Calculated properties

When tetragonal Mg2YSi2 (magnesium yttrium silicide) (P4/mmm, tetragonal) (+1.6% biaxial strain in (001), no Poisson relaxation) is calculated with DFT (PBEsol), the density of states within about 0.2 eV of the Fermi energy is 0.353 states/eV per atom, the ΔE vs. the undeformed cell is 5.343 meV/atom and the ⟨σ_∥⟩ (tension positive) is 2.602 GPa.
When tetragonal W-Ru-Pt compound WRu2Pt (P4/mmm, tetragonal) is calculated with WC, the density of states within about 0.2 eV of the Fermi energy is 0.493 states/eV per atom and the mean Fermi velocity ⟨v_F⟩ is 5.332 10⁵ m/s.
When IrPt (P4/mmm) is calculated with r²SCAN+rVV10, the density of states within about 0.2 eV of the Fermi energy is 1.332 states/eV per atom, the polarization-averaged intraband plasma energy is 8.899 eV, the free-carrier plasma energy in the ab plane is 8.682 eV, the intraband plasma frequency ω_p (E ∥ c) is 9.318 eV, the direction-averaged ρλ is 3.902 10⁻¹⁶ Ω m² and the (ρλ)_ab is 4.147 10⁻¹⁶ Ω m².
When tetragonal Mg-Cd-Sn compound MgCd2Sn (P4/mmm, tetragonal) is calculated with rSCAN, the density of states within about 0.2 eV of the Fermi energy is 0.356 states/eV per atom.
Experiment gives Ir (Fm-3m) a product of resistivity and mean free path of 3.8 10⁻¹⁶ Ω m² (film, 295 K, by Fuchs' model, Fuchs-Sondheimer fit of resistivity against thickness). When fcc Ir (Fm-3m) (+0.8% biaxial strain in the (111) plane) is calculated with r²SCAN+D3(BJ), the density of states within about 0.2 eV of the Fermi energy is 0.893 states/eV per atom, the mean Fermi velocity ⟨v_F⟩ is 8.060 10⁵ m/s, the polarization-averaged intraband plasma energy is 10.79 eV, the free-carrier plasma energy in the ab plane is 10.80 eV, the intraband plasma frequency ω_p (E ∥ c) is 10.77 eV and the direction-averaged ρλ is 3.741 10⁻¹⁶ Ω m².
When HfTiSi (P4/nmm) is calculated with r²SCAN+SOC, the density of states within about 0.2 eV of the Fermi energy is 0.777 states/eV per atom and the total-energy difference E − E_P-62m is 27.05 meV/atom.
When hexagonal TiHfCAs (P63mc, hexagonal) (with the lattice vectors of TiNbCAs) is calculated with r²SCAN+SOC, the density of states within about 0.2 eV of the Fermi energy is 0.557 states/eV per atom.
We ran DFT-LDA on orthorhombic Cu2SnTe3 (copper tin telluride) (Imm2, orthorhombic) and found that its density of states within about 0.2 eV of the Fermi energy is 0.155 states/eV per atom.
When tetragonal Co2TaSi3 (cobalt tantalum silicide) (P-4m2, tetragonal) is calculated with LDA (VWN), the density of states within about 0.2 eV of the Fermi energy is 0.414 states/eV per atom.
We ran DFT (PBEsol) on rhombohedral Pt-Cu compound Pt2Cu3 (R-3m, rhombohedral) (-1.2% isotropic strain within the (0001) plane) and found that its density of states within about 0.2 eV of the Fermi energy is 0.357 states/eV per atom, its ΔE vs. the undeformed cell is 4.630 meV/atom and its ⟨σ_∥⟩ (tension positive) is -5.128 GPa.
We ran r2SCAN meta-GGA on tetragonal BaHgBiH (barium mercury bismuth hydride) (P4/nmm, tetragonal) and found that its density of states within about 0.2 eV of the Fermi energy is 0.191 states/eV per atom.
When Fe3GaAl2 (P4/mmm) is calculated with DFT-LDA, the density of states within about 0.2 eV of the Fermi energy is 1.107 states/eV per atom, the spin polarization near E_F is -60.32 % and the maximum spin magnetic moment on a single atom is 0.688 μ_B.
We ran DFT-LDA on Ba2IrZnN (P4/mmm) and found that its density of states within about 0.2 eV of the Fermi energy is 0.484 states/eV per atom.
When MoPtAl2 (P4/mmm) is calculated with DFT-LDA, the density of states within about 0.2 eV of the Fermi energy is 0.643 states/eV per atom, the mean Fermi velocity ⟨v_F⟩ is 3.777 10⁵ m/s, the ν_H is 0.346, the polycrystalline longitudinal sound velocity is 5.437 km/s, the transverse elastic wave velocity in the polycrystal is 2.636 km/s and the Debye temperature from elastic wave velocities is 364.2 K.
We ran HSE06 hybrid DFT on monoclinic MoGeSi (C2/c, monoclinic) and found that its density of states within about 0.2 eV of the Fermi energy is 0.129 states/eV per atom.
We ran DFT-LDA on trigonal Ni-Ir compound NiIr2 (P-3m1, trigonal) (with the lattice vectors of RuIr2) and found that its density of states within about 0.2 eV of the Fermi energy is 1.433 states/eV per atom, its mean Fermi velocity ⟨v_F⟩ is 3.562 10⁵ m/s, its maximum spin magnetic moment on a single atom is 0.000 μ_B and its spin polarization near E_F is -6.89 %.
When orthorhombic FeCoB2 (iron cobalt boride) (Imm2, orthorhombic) (with the lattice vectors of FeRuB2) is calculated with HISS, the density of states within about 0.2 eV of the Fermi energy is 0.156 states/eV per atom, the spin polarization near E_F is 87.48 % and the maximum spin magnetic moment on a single atom is 2.230 μ_B.
We ran HSE06+D3(BJ) on trigonal HfSnSe2Te2 (P-3m1, trigonal) and found that its density of states within about 0.2 eV of the Fermi energy is 0.127 states/eV per atom, its isotropic shear modulus μ (Hill approximation) is 25.39 GPa, its polycrystalline Young's modulus (Hill) is 62.75 GPa, its stiffness matrix element C11 is 99.32 GPa, its stiffness matrix element C12 is 24.34 GPa and its stiffness matrix element C13 is 18.53 GPa.
We ran AM05 on tetragonal TiVSi (titanium vanadium silicide) (P4/nmm, tetragonal) (-2% [100] uniaxial strain) and found that its density of states within about 0.2 eV of the Fermi energy is 0.524 states/eV per atom, its ΔE vs. the undeformed cell is -0.646 meV/atom and its uniaxial tensile stress (negative in compression) is 0.814 GPa.
When PdSnBi2 (Cmmm) (on the lattice of PdSnSb2) is calculated with HSE06 hybrid DFT, the density of states within about 0.2 eV of the Fermi energy is 0.462 states/eV per atom.
Measurements on unstrained MgCeSn (Pnma) find an ordered moment of 1.45 μB (for Ce, 2 K, neutron powder diffraction). When tetragonal Mg-Ce-Sn compound MgCeSn (I4/mmm, tetragonal) (+3% isotropic strain within the (100) plane) is calculated with LDA+SOC, the density of states within about 0.2 eV of the Fermi energy is 3.458 states/eV per atom, the maximum spin magnetic moment on a single atom is 0.714 μ_B and the largest single-atom μ_orb (magnitude) is 0.868 μ_B.
When rhombohedral ordered ScTe0.5S0.5 (R3m, rhombohedral) (-2% isotropic strain within the (11-20) plane) is calculated with vdW-DF (remark: doubtful: the average over energy may be far from the value at the Fermi level itself, and can even change the other way), the density of states within about 0.2 eV of the Fermi energy is 0.252 states/eV per atom.
We ran optB88-vdW on cubic Ti-Ni-Cu-Al compound TiNiCuAl (F-43m, cubic) (external pressure of 8 GPa) and found that its density of states within about 0.2 eV of the Fermi energy is 0.500 states/eV per atom and its mean Fermi velocity ⟨v_F⟩ is 3.182 10⁵ m/s.
Measurements on Fe3Ge (Pm-3m) find an ordered moment of 2.2 μB (for Fe, by magnetisation measurements). When Fe3Ge (Pm-3m) is calculated with LAK, the density of states within about 0.2 eV of the Fermi energy is 0.338 states/eV per atom, the mean Fermi velocity ⟨v_F⟩ is 6.238 10⁵ m/s, the spin polarization near E_F is -0.85 % and the maximum spin magnetic moment on a single atom is 2.802 μ_B.